Q: What does DFT-PBEsol give for GaIn₂PAs₂ (Cm, No. 8)?
A: The mean atomic volume is 25.3 A^3/atom.

Q: What does PET-OMAD-S (machine-learned potential) give for Al₂B₂N₃P (Amm2, No. 38)?
A: The mean atomic volume is 9.9 A^3/atom.

Q: What does DFT-PBE give for La2SnN2S2 (P-6m2) (at 2 GPa)?
A: The mean atomic volume is 20.4 A^3/atom.

Q: What does MACE-MPA-0 (machine-learned potential) give for Cr₂FeS₂Se₂ (C2/m, No. 12) ((001) biaxial strain, ε = +0.8%)?
A: The mean atomic volume is 18.0 A^3/atom.

Q: What does DFT (LDA) give for ordered ZnS₀.₆Se₀.₄ (R3m, No. 160) (+2.4% strain applied along the [11̄00] axis)?
A: The mean atomic volume is 20.0 A^3/atom.

Task: estimate the PBE+D3(BJ) result for ordered CdS₀.₅Se₀.₂₅Te₀.₂₅ (Pm, No. 6).
Answer: mean atomic volume 28.3 A^3/atom

Q: What does DFT-PBE give for HfCo3P2 (P6/mmm)?
A: The mean atomic volume is 12.3 A^3/atom.

Task: estimate the DFT-r2SCAN result for WSi3C4 (P3m1).
Answer: mean atomic volume 11.0 A^3/atom

Task: estimate the DFT (LDA) result for BiSnMn (Fmmm, No. 69) ((010) biaxial strain, ε = -1.5%).
Answer: mean atomic volume 20.6 A^3/atom

Task: estimate the DFT-PBEsol result for SnPb₇Pt₂ (Cm, No. 8) ((001) biaxial strain, ε = +1%).
Answer: mean atomic volume 26.7 A^3/atom

Q: What does SevenNet-0+D3(BJ) (machine-learned potential) give for wurtzite MgTe (P63mc) (-1.2% biaxial strain in the (0001) plane)?
A: The mean atomic volume is 32.6 A^3/atom.
Experimentally, unstrained MgTe (P63mc) has a volume of 33.00 Å³/atom (diffraction).

Q: What does DFT-PBEsol give for ZrGe₃O₈ (C2/m, No. 12)?
A: The mean atomic volume is 10.2 A^3/atom.

Q: What does PET-OMAD-S (machine-learned potential) give for ordered InAs₀.₂Sb₀.₈ (P4/mmm, No. 123)?
A: The mean atomic volume is 25.3 A^3/atom.

Task: estimate the PBEsol+D3(BJ) result for ordered GaSe₀.₅S₀.₅ (P6₃mc, No. 186) ((0001) biaxial strain, ε = -1%).
Answer: mean atomic volume 21.6 A^3/atom

Task: estimate the MACE-MPA-0 (machine-learned potential) result for Ga3PAs2 (P3m1).
Answer: mean atomic volume 22.7 A^3/atom

Q: What does DFT-PBEsol give for HgCs₂GeBr₆ (P4/mmm, No. 123) ((001) biaxial strain, ε = -2%)?
A: The mean atomic volume is 32.6 A^3/atom.

Q: What does PBE+U give for Al₄FeMnO₈ (I4̄m2, No. 119)?
A: The mean atomic volume is 10.1 A^3/atom.

Task: estimate the DFT-PBEsol result for L10 PtZn (P4/mmm).
Answer: mean atomic volume 14.0 A^3/atom
Measurements on PtZn (P4/mmm) find a volume of 14.40 Å³/atom (diffraction).

Q: What does DFT-PBEsol give for Ag₅LaBa₂Se₆ (C2/m, No. 12)?
A: The mean atomic volume is 25.3 A^3/atom.

Q: What does DFT-PBE give for ordered Ba₀.₅Sr₀.₅Zr₀.₅Ti₀.₅O₃ (Pmmm, No. 47) (-1.6% strain applied along the [010] axis)?
A: The mean atomic volume is 13.6 A^3/atom.

Task: estimate the PET-MAD-S 1.6+D3(BJ) (machine-learned potential) result for Janus SnSSe (P3m1, No. 156).
Answer: mean atomic volume 24.4 A^3/atom

Task: estimate the DFT-PBE result for PtFeO₃ (Cmcm, No. 63) (at 4 gigapascals).
Answer: mean atomic volume 10.2 A^3/atom

Task: estimate the PET-MAD-S 1.6 (machine-learned potential) result for GeSi₈C₃ (Cm, No. 8).
Answer: mean atomic volume 15.9 A^3/atom

Q: What does RPBE give for L12 Cu₃Pd?
A: The mean atomic volume is 13.3 A^3/atom.
In experiments on Cu3Pd (Pm-3m), the volume is 12.56 Å³/atom (diffraction).